DFT results

Compound & Symmetry & Case & experiment & Functional & Remark & Result \\
\hline
LiAgNb$_2$O$_6$ & R3 & +2.4% biaxial strain in the (0001) plane & - & DFT (PBE) & - & energy relative to the unstrained cell 11.52 meV/atom; mean in-plane stress, positive in tension 6.164 GPa \\
CoNiGe$_2$Si$_2$ & R$\bar{3}$m & +1.12% shear strain between [1-100] and [0001] & - & DFT (PBEsol) & - & mean distance to the nearest neighbour 2.344 Å; shortest distance from Ge to its first shell of neighbours 2.328 Å; longest distance from Ge to its first shell of neighbours 2.398 Å \\
Ge$_3$Si$_3$N$_8$ & P$\bar{6}$ & at 5 GPa & - & DFT (PBE) & - & volume 11.3 Å³ per atom \\
TiCr$_3$Al$_2$C$_2$ & P3m1 & +1.2% uniaxial strain along [11-20] & - & DFT (PBEsol) & - & mean transverse strain -0.255 % \\
MoCoAl$_{10}$ & R$\bar{3}$ & +2.4% biaxial strain in the (0001) plane & - & PET-OMat-S (machine-learned potential) & - & energy relative to the unstrained cell 9.344 meV/atom; mean in-plane stress, positive in tension 3.866 GPa \\
γ-copper iodide & F$\bar{4}$3m & - & band gap 3.12 eV (γ, cubic, direct, at low temperature) & GW (G0W0@PBE) & - & calculated band gap 1.75 eV \\
SiGeAs$_2$O & P2$_1$ & - & - & SevenNet-l3i5 (machine-learned potential) & doubtful: it relaxed to a cell whose proportions differ from the given one's by over 8% & bulk modulus 19 GPa \\
LaNiIn$_2$ & Cmmm & - & - & DFT-LDA & - & density of states within about 0.2 eV of the Fermi level 0.707 states/eV per atom \\
In$_3$AlO$_6$ & Cm & - & - & MACE-MPA-0 (machine-learned potential) & - & volume 13.3 Å³ per atom \\
tetragonal tungsten(VI) oxide & P4/nmm & - & WO3 (P21/c): formation enthalpy -842.9 kJ/mol & DFT (PBEsol) & - & energy of formation -2.21 eV per atom \\
MnPd$_2$Sb & P4/mmm & spins alternating (110) planes & MnPd2Sb (Fm-3m): ordered moment 4.4 μB (for Mn, magnetic and neutron diffraction study) & DFT (PBE) & - & density of states within about 0.4 eV of the Fermi level 0.598 states/eV per atom; largest spin moment on one atom 3.905 μB; energy relative to the ferromagnetic start -103.2 meV per Mn atom \\
Mg$_4$AlNbO$_8$ & I$\bar{4}$ & - & - & DFT (PBE) & - & calculated smallest direct gap 3.552 eV \\
InGaAlAs$_3$ & Imm2 & -1% uniaxial strain along [010] & - & DFT (PBE) & - & energy relative to the unstrained cell 0.775 meV/atom; uniaxial stress, positive in tension -0.926 GPa \\
NbVN$_2$ & Pmm2 & - & - & r2SCAN meta-GGA & - & energy of formation -1.31 eV per atom \\
Ti$_2$ZrMoGe$_4$ & C2/m & - & - & MACE-MPA-0 (machine-learned potential) & - & energy of formation -0.34 eV per atom \\
Ni2In-type Cu$_2$In & - & - & - & DFT (PBEsol) & - & volume 14.7 Å³ per atom \\
YSc$_2$N$_3$ & P2$_1$/m & - & - & PET-OMat-S (machine-learned potential) & - & bulk modulus 174 GPa \\
lanthanum scandate & P3m1 & - & - & LAK & doubtful: it includes the strain energy of another functional's geometry & energy of formation -3.65 eV per atom \\
ZrGe2Si3N8 & C2 & - & - & DFT-LDA & - & calculated band gap 1.92 eV \\
HfTiVN$_3$ & I4mm & - & - & DFT (PBE) & doubtful: it includes the strain energy of another functional's geometry & energy of formation -1.45 eV per atom \\
Zr$_3$Ta$_3$C$_4$Ge$_2$ & P3m1 & - & - & rev-vdW-DF2 & - & density of states within about 0.4 eV of the Fermi level 0.558 states/eV per atom \\
TeSe & P4/mmm & -2.25% uniaxial strain along [110] & - & DFT (PBEsol) & - & volume 26.0 Å³ per atom \\
BaCdAlSi2 & P3m1 & - & - & PBE+D3(BJ) & - & density of states within about 0.2 eV of the Fermi level 0.466 states/eV per atom \\
NaCl-type cesium chloride & - & at 4 GPa & CsCl (Pm-3m) at ambient pressure: band gap 8.0 eV & rSCAN & - & calculated band gap 5.47 eV \\
In$_2$AlBN$_4$ & P3m1 & at 8 GPa & - & PET-OMAD-S (machine-learned potential) & - & volume 11.3 Å³ per atom \\
SbVSe2Te2 & P2/m & -1% biaxial strain in the (100) plane & - & DFT (PBEsol) & - & volume 25.5 Å³ per atom \\
aluminum nitride & Fm$\bar{3}$m & - & AlN (P63mc): volume 10.43 Å³/atom (diffraction) & DFT-LDA & - & volume 8.0 Å³ per atom \\
palladium ditelluride & - & 2D slab & - & r2SCAN meta-GGA & - & mean in-plane Young's modulus of the sheet 38.54 N/m \\
MoVTe$_4$ & P$\bar{6}$m2 & - & - & rev-vdW-DF2 & - & volume 25.2 Å³ per atom \\
Co$_9$Ni$_3$Zn$_2$P$_7$ & P$\bar{6}$ & - & - & DFT (PBE) & - & largest spin moment on one atom 0.000 μB \\
SnSiO$_4$ & Cmmm & on the lattice of SnGeO4 & - & HSE06@PBE & - & calculated band gap 2.65 eV \\
KMgSb & P4/nmm & -1% biaxial strain in the (001) plane & - & DFT-LDA & - & energy relative to the unstrained cell 1.122 meV/atom; mean in-plane stress, positive in tension -0.607 GPa \\